Simulation summary

1. CrCoAs [P4/nmm]: DFT-PBEsol magnetization M 0.67 Bohr magnetons per atom
2. OsFeNi6 [C2/m]: DFT-r2SCAN magnetization M 0.93 Bohr magnetons per atom
3. C [Fd-3m], -3% biaxial strain in the (001) plane: PBE+D3 calculated direct gap E_g,dir 5.402 eV [experiment: unstrained C (Fd-3m): smallest direct gap = 7.3 eV (ultraviolet reflectance with Kramers-Kronig analysis)]
4. L12 Ni3Pt: PET-OMat-S (machine-learned potential) volume per atom 12.1 Å3/atom
5. Mo2SSe2Te [P3m1], +6.75% shear strain between [11-20] and [0001]: PBE+D3(BJ) mean nearest-neighbour (NN) spacing 2.517 Å, shortest center-to-vertex distance in the Te coordination polyhedron 2.691 Å, longest Te bond length in the first coordination shell 2.701 Å
6. Mg5S3SeTe [Imm2]: PET-OMat-S+D3(BJ) (machine-learned potential) VRH shear modulus G 15.20 GPa, VRH-averaged elastic modulus E 41.54 GPa, ν_VRH 0.366, v_L (polycrystal) 5.036 km/s, polycrystalline shear wave velocity 2.315 km/s, Debye temperature (elastic) 266.2 K
7. HfTa3O8 [Pmmm], -4.5% uniaxial strain along [010]: DFT-r2SCAN density of states within about 0.4 eV of the Fermi energy 0.418 states/eV per atom, strain energy per atom 31.25 meV/atom, uniaxial stress (tension positive) -18.55 GPa
8. LaYAl2O6 [R32], +2.4% biaxial strain in the (0001) plane: DFT-PBEsol harmonic mean of the directional hole effective masses 0.943 m_e, strain energy per atom 16.25 meV/atom, mean in-plane stress σ_∥ (positive = tensile) 10.33 GPa
9. IGZO (InGaZnO4) [R3m]: DFT-PBE volume per atom 12.1 Å3/atom
10. Mg2PdZn [P4/mmm], -3% uniaxial strain along [110]: DFT (LDA) volume per atom 15.6 Å3/atom
11. lithium chloride (LiCl) [P6_3mc]: PBE+D3 (remark: doubtful: it includes the strain energy of another functional's geometry) ΔE_f -1.98 eV per atom [experiment: LiCl (Fm-3m): formation enthalpy = -94 kcal/mol]
12. Sc4AlN5 [I4/mmm]: DFT-r2SCAN ΔE_f -1.97 eV per atom